Calculated properties

Compound	Space group	Functional	Average volume per atom [Å³/atom]	measured
cubic Mg3SrSe4	Pm-3m	PET-OMAD-S (machine-learned potential)	23.2	-
hexagonal V5TaN6	P-62m	r²SCAN	8.9	-
Ba4BiP	Cmcm	GGA-PBE	41.2	-
hexagonal boron nitride (BN)	P-6m2	r2SCAN+rVV10	8.8	BN (F-43m): volume 5.91 Å³/atom (diffraction)
tetragonal Ga2CaSi2	I4/mmm	MACE-MPA-0 (machine-learned potential)	20.2	-
tetragonal Ti2CTe2	I4/mmm	rev-vdW-DF2	22.3	-
tetragonal Ni3Pd3FeV	P-4m2	GGA-PBEsol	12.5	-
rock-salt HfN	Fm-3m	GGA-PBEsol	11.3	volume 11.53 Å³/atom (diffraction)
orthorhombic NiCoGeSi	Pmm2	r²SCAN	11.9	-
tetragonal Pt4Ru	I4/mmm	PET-MAD-S 1.6 (machine-learned potential)	14.9	-
monoclinic MoW3Se8	Pm	PBE+D3(BJ)	20.3	-
hexagonal Zn3Li	P63/mmc	MACE-MPA-0 (machine-learned potential)	14.5	-
TaVN2	P-6	MACE-MPA-0 (machine-learned potential)	10.5	-
tetragonal CoSbO4	I-4m2	MACE-MPA-0 (machine-learned potential)	12.6	-
B6N3AsP2	P31m	DFT-LDA	8.8	-
B11 TiAg	P4/nmm	PET-OMat-S (machine-learned potential)	17.5	TiAg (P4/mmm): volume 17.17 Å³/atom (diffraction)